Simulation summary

ZrTi3N4O2 (Amm2) by AM05 (remark: doubtful: it includes the strain energy of another functional's geometry) -> ΔH_mix relative to Zr₂N₂O (I4/mmm) and Ti₂N₂O (I4/mmm) 21.54 meV per atom
GdGa₃O₆ (R3), uniaxial strain ε = +2.4% along [0001] by PBEsol+SOC -> calculated energy gap 2.6 eV
TiWIrAl₃ (Amm2) by HSE06 -> volume per atom 15 A^3/atom
PCl₃ (P6₃), under 0.5 GPa pressure by HSE06+BSE -> Eb (lowest direct exciton) 1.893 eV, energy of the first bright exciton 3.422 eV, n(589 nm) with excitonic effects 1.897
Cs3TaS2Se2 (Fmm2), +2% biaxial strain in the (001) plane by HSE06 -> calculated Eg (direct) 3.392 eV, E_strain 3.099 meV per atom, half-trace of the in-plane stress tensor (compression negative) 0.593 GPa
BaMgAg2Au (Imm2) by GGA-PBEsol -> ΔEf -0.3 eV atom⁻¹
Mg₃Nb₂O₈ (R3̄m) by GGA-PBEsol -> ε∞ (isotropic average) 3.596, long-wavelength index of refraction (isotropic average) 1.896, birefringence n∥ − n⊥ relative to the optic axis 0.040
KLiMgO₂ (C2/m) by HSE06 -> volume per atom 13 A^3/atom
Sc₂Sb (P4/nmm) by r²SCAN -> volume per atom 23 A^3/atom; vs measured: volume = 23.09 Å³/atom (293 K, diffraction)
NbAgNi₄ (F4̄3m) by HSEsol -> Poisson's ratio (Voigt–Reuss–Hill average) 0.324, longitudinal wave velocity of the polycrystalline aggregate 5.934 km/s, S-wave velocity of the polycrystalline material 3.030 km/s, Debye temperature (elastic) 441.1 K
Lu₂Tl₂SSe₃ (P3m1) by PET-OMAD-S (machine-learned potential) -> incompressibility 44 GPa
AlInSbBi (Pmm2), -2.4% biaxial strain in the (010) plane by vdW-DF2 -> calculated energy gap 0.0 eV
CmPd₂ (Fd3̄m) by r²SCAN (remark: not the ground state) -> lowest optical-branch frequency at the BZ center (negative for an imaginary mode) 15.15 cm-1
WGe₅C₆ (C222), under 6 GPa pressure by HSE06 -> calculated energy gap 0.0 eV
RbN₃ (P4/mmm) by GGA-PBEsol -> volume per atom 19 A^3/atom
HgGaSe (P-6m2) by r²SCAN (remark: doubtful) -> cell length c 13.94 Å
BiSbV2O8 (P2) by r2SCAN+D3(BJ)-ATM -> average electron effective mass 1.30 m_0
MgNb₂Rh₃ (P4/mmm) by WC -> average DOS within approximately ±0.2 eV of the Fermi level 0.910 states/eV per atom
Cu₂STe (P4̄m2), biaxially strained by +2.4% in the (100) plane by r²SCAN -> average DOS within approximately ±0.2 eV of the Fermi level 0.646 states/eV per atom, Fermi velocity averaged over the Fermi surface 4.553 10⁵ m/s, direction-averaged Drude plasma frequency 4.646 eV, orientationally averaged ρλ figure of merit 12.71 10⁻¹⁶ Ω m², E_strain 7.025 meV per atom, half-trace of the in-plane stress tensor (compression negative) 2.026 GPa
Ag₂Pd₂Al₃ (Imm2) by HISS (remark: doubtful: it relaxed to a cell whose proportions differ from the given one's by over 8%) -> calculated energy gap 0.0 eV
Na3NbSe4 (I-43m) by r2SCAN-L -> hole effective mass mh* harmonically averaged over directions 0.703 m_0
Sc2RuFe (P4/mmm) by GGA-PBEsol -> S-wave velocity of the polycrystalline material 2.838 km/s, Debye temperature (elastic) 377.5 K
L12 Ni₃Co, biaxially strained by +2.4% in the (001) plane by MEAM (force field) (remark: without LO-TO splitting) -> top zone-centre optical mode 313 cm-1
tetragonal SrTiO₃ (I4/mcm), +3.6% [110]/[001] shear strain by r²SCAN (remark: without LO-TO splitting) -> top zone-centre optical mode 832 cm-1; vs measured: unstrained SrTiO3 (cubic perovskite, Pm-3m): highest zone-centre phonon = 546 cm⁻¹ (earlier experimental reports)
Cd2SnO4 (Pbam) by HSE06 (remark: without LO-TO splitting) -> top zone-centre optical mode 624 cm-1
Ta₂NbPtS₈ (Pmm2) by r2SCAN+D3(BJ) -> ΔEf -1.0 eV atom⁻¹
NbAu2Ga (Cmmm) by HSE06 -> volume per atom 17 A^3/atom
CaLaZn (I4mm) by rMS-RPBEl -> ΔEf -0.2 eV atom⁻¹
Al₂CTe (I4̄2d) by GW (G₀W₀@HSE06) -> calculated Eg (direct) 1.540 eV
IrCu₂Ga (P4/mmm) by HSE06 -> Debye temperature (elastic) 358.6 K
K₂LaRuO₆ (Fm3̄m) by GGA-PBEsol -> Poisson's ratio (Voigt–Reuss–Hill average) 0.326, longitudinal wave velocity of the polycrystalline aggregate 6.188 km/s, S-wave velocity of the polycrystalline material 3.145 km/s, Debye temperature (elastic) 424.7 K
CaAg₃Ga₂ (Cmmm) by r²SCAN (remark: without LO-TO splitting) -> top zone-centre optical mode 223 cm-1